DFT results

rev-vdW-DF2 predicts that Bi3AsTe6 (R3m) has a ρ_calc of 7.37 g cm⁻³ and an E_hull (compound itself excluded from the hull) of 14 meV atom⁻¹.

G0W0 with spin-orbit coupling predicts that La5C2I9 (P-1, #2) has a calculated band gap of 2.43 eV.

r2SCAN predicts that SrSi4O9 (P321, #150) has a phonon mean free path at 50% cumulative lattice thermal conductivity at 300 K (BTE, r2SCAN) of 7.9 nm and a four-phonon contribution to the total scattering rate of heat-carrying phonons at 300 K (BTE, r2SCAN) of 7.2 %.

r2SCAN gives the (111) Fe2Ni surface (Cmcm, #63) a specific surface energy of 2.46 J m⁻².

r²SCAN+rVV10 predicts that YNi2Ga2 (I4/mmm, #139) has a plasma frequency along the a axis of 4.84 eV, an ω_p (E ∥ b) of 4.84 eV, a c-axis plasma energy ħω_p of 5.00 eV and an ω_p (maximum over directions) of 5.00 eV.

r²SCAN, Reuss's bound at 300 K predicts that Sc3SeS2 (P-3m1, #164) has a bulk modulus in the Reuss approximation at T = 300 K from the r2SCAN meta-GGA of 93.8 GPa.

r2SCAN gives the (51-2) surface of BaAu2Cd3 (C2/m) a specific surface energy of 0.58 J m⁻².

Meep, on r²SCAN gives Mn3Pd7 (C2/m, #12) a wire-grid extinction ratio (ER) at λ = 248 nm of 20.0 dB and a wire-grid transmission for the passed polarisation at 248 nm of 45 %.

r²SCAN+rVV10 predicts that CaCd2ZnSe4 (I-4, #82) has a B_0 of 51 GPa.

r2SCAN predicts that Co2In3 (C2/m, #12) has a B_0 of 86 GPa.

r2SCAN gives the (211) Sc2Ti2O7 surface (Fd-3m, #227) (remark: perhaps lowered by a distortion) a specific surface energy of 1.12 J m⁻².

r²SCAN+rVV10 gives K3AuSn4 (Pmmn, #59) a ρ_calc of 4.66 g cm⁻³, an E_hull (compound itself excluded from the hull) of -21 meV atom⁻¹ and a crystal binding energy relative to isolated atoms of 2.90 eV/atom.

r²SCAN, from the Fermi surface predicts that WNi2 (Immm, #71) has a direction-averaged plasma frequency of 5.33 eV.

r2SCAN gives the (231) surface of Zr4Ir (I4/m) a specific surface energy of 1.76 J m⁻².

r2SCAN predicts that Zr2CoSi2 (C2/m, #12) has a ρ_calc of 6.18 g cm⁻³, an E_hull (compound itself excluded from the hull) of -7 meV atom⁻¹, a crystal binding energy relative to isolated atoms of 5.98 eV/atom and a DOS(E_F) of 0.37 per eV per atom.

r2SCAN predicts that ZrBi (Cmcm, #63) has a plasma frequency anisotropy ω_p,mid/ω_p,max along the principal axes of 0.90, a total solar absorptance of a smooth, flat surface of 48 %, a visible light transmittance of a film 10 nm thick of 23 %, a Q_LSP (−ε′/ε″) at 633 nm of 0.00, a reflectance at 633 nm of 51 % and a polarization contrast in reflectance at 633 nm of 8 points.

r2SCAN predicts that CaTi(BO3)2 (R-3, #148) has a highest principal lattice thermal conductivity (LTC) at 300 K from an r2SCAN phonon BTE calculation of 10.33 W/m-K.

Boltzmann equation in the hybrid HSE06 gives yttrium scandate (Pnma, #62) a κ_C/(κ_P + κ_C) at 300 K (phonon BTE, HSE06) of 19.00 %, a κ_L,max/κ_L,min at 300 K (HSE06, BTE) of 1.17, a phonon thermal conductivity κ_ph in the direction where it is lowest, from the Boltzmann equation with HSE06 at 300 K of 3.04 W/m-K, a phonon ⟨Γ/ω⟩ at 300 K (HSE06, BTE) of 3.80 % and an average lattice thermal conductivity at 300 K (HSE06) of 3.26 W/m-K. Experimentally, YScO3 (cubic sesquioxide, Ia-3) has a thermal conductivity of 4.1 W/(m K) (single crystal, undoped).

HSE06 predicts that SrLaMgTaO6 (P21, #4) (carriers: electrons) has a minimum vertical separation between the two lowest conduction bands near the CBM (HSE06, up to 5 eV) of 0.07 eV.

r2SCAN predicts that Ca3AgZn (Pmc21) has an average volume per atom of 28.6 Å³ per atom.

r2SCAN predicts that Nb6MoRu (R-3m) (spin-orbit: if heavy) has a ρ(300 K) for 8 nm × 8 nm wire (r2SCAN, SOC-corrected where applicable) of 17.6 μΩ·cm.

a calculation of effective masses (r²SCAN on HSE06's structure, without spin-orbit coupling) gives wurtzite lithium bromide a VB1–VB2 splitting at the VBM of 0.07 eV.

r2SCAN gives Ba2ZnSb2 (Ibam, #72) a formation energy per atom of -1.08 eV/atom.

ensemble Monte Carlo (on r²SCAN's valleys corrected by HSE06) gives MgCdSi2As4 (I-4, #82) a drop in electron drift velocity from its peak to its value at twice the peak field of 16 %, a peak electron drift velocity of 0.99 10⁷ cm/s, an applied field needed to bring electrons to 90% of their highest drift velocity of 28 kV/cm, an electron mobility parallel to the electric field (Monte Carlo) of 490 cm2/V·s, an average electron energy at 100 kV/cm of 0.326 eV and a mean electron velocity over the first 50 nm of travel (E = 100 kV/cm) of 1.40 10⁷ cm/s.

r2SCAN gives the (20-23) YRh3 surface (P63/mmc, #194) a specific surface energy of 2.02 J m⁻².

r2SCAN predicts that cobalt sulfarsenide (Pmn21, #31) has an average volume per atom of 14.7 Å³ per atom. Experimentally, CoAsS (Pca21) has a volume of 14.51 Å³/atom (diffraction).

HSE06 predicts that Sr4BiNTe (P4/nmm) has a calculated band gap of 1.49 eV.

G0W0 from r²SCAN gives zinc selenide a calculated E_g (G0W0, target gap for shifting the spectrum) of 2.82 eV. In experiments on it, the band gap is 2.67 eV (300 K, direct).

HSE06, with r²SCAN's spin-orbit correction gives RaNiS2 (Cmcm, #63) a calculated bandgap of the photodiode absorber of 1.73 eV.

r²SCAN+rVV10 gives the (001) SrSnO2 surface (Pmmn, #59) an ionisation energy of 5.28 eV.

HSE06 predicts that HfV2O6 (Pbcn, #60) (remark: the magnetic order is undecided) has a maximum local moment m_max of 0.75 μ_B, a volume magnetization μ_0M of 0.26 T and an energy gain of the FM state over the most stable alternative spin configuration of 0.0 meV per magnetic atom.

HSE06 predicts that Mn5O8 (C2/m, #12) (temperature: 780) has a τ_4ph⁻¹/τ_tot⁻¹ for heat-carrying phonons at T = 780 K (HSE06, Boltzmann equation) of 13.9 % and a thermal-conductivity-weighted median phonon mean free path at 780 K from HSE06 BTE calculations of 14.6 nm.